Calculated properties

DFT-r2SCAN predicts that LiPt7 in Fm-3m has a cell volume per atom of 15 Å³ per atom. In the lab, it shows a volume of 14.41 Å³/atom (diffraction).

r2SCAN+U predicts that NaFeSnO4 in P21/c has a modulus of elasticity in shear of 76 GPa and a Young's modulus of 193 GPa.

strained cells' stresses (r2SCAN+rVV10) gives GeSiS$_4$ in #82 a longitudinal modulus used as AMSET input of 56 GPa.

r2SCAN+rVV10 gives ScKS$_2$ in #194 a density ρ of 2.71 g/cm^3, an energy relative to competing phases of -100 meV per atom and a cohesive energy of 4.87 eV per atom.

DFT-r2SCAN gives Nb$_4$SiTe$_4$ in #55 an incompressibility of 20 GPa.

r2SCAN+rVV10 gives the (10-1) surface of Ca3Ga2P4 in C2/c a VBM depth below vacuum of 4.2 eV.

r2SCAN+rVV10 gives CaY3Se4 in Cmmm a net magnetization of 0.0 μB per atom.

r2SCAN+U predicts that O'3-sodium nickel oxide in #12 has a MFP above which phonons contribute half of κ$_L$ at 300 K from the Boltzmann transport equation with r²SCAN+U of 18.6 nm and a four-phonon contribution to the total scattering rate of heat-carrying phonons at 300 K (BTE, r2SCAN+U) of 7.8 %.

DFT-HSE06 predicts that InSbTe$_3$ in #160 has a calculated VBM–CBM gap of 0.3 eV.

DFT-r2SCAN predicts that Sr5W2N7 in P-1 has a static relative permittivity of 13.

DFT-PBEsol predicts that SnPdLu in #189 has an incompressibility of 109 GPa.

anisotropic Eliashberg theory in r2SCAN predicts that CoThEr in #11 has a r2SCAN superconducting critical temperature from the anisotropic Eliashberg equations of 0.4 K.

DFT-r2SCAN gives RhLaGe$_2$ in #63 an intrinsic resistivity at 300 K of 31 μΩ·cm.

DFT-r2SCAN gives AlGaN$_2$ in #33 an incompressibility of 204 GPa.

Boltzmann equation in the hybrid HSE06 gives LaCuOS (lanthanum copper oxysulfide) in #129 an average phonon linewidth-to-frequency ratio at 300 K from the Boltzmann transport equation with HSE06 of 8.19 %.

DFT-r2SCAN gives Sm2AlS in Cmcm a Λ at κ$_{cum}$/κ$_L$ = 0.5 (r2SCAN phonon BTE, 300 K) of 78.8 nm, a r2SCAN BTE 4ph share of heat-carrying phonon scattering at T = 300 K of 10.2 % and a relative increase in r²SCAN κ$_{lat}$ at T = 300 K on removing phonon-isotope scattering of 6.21 %.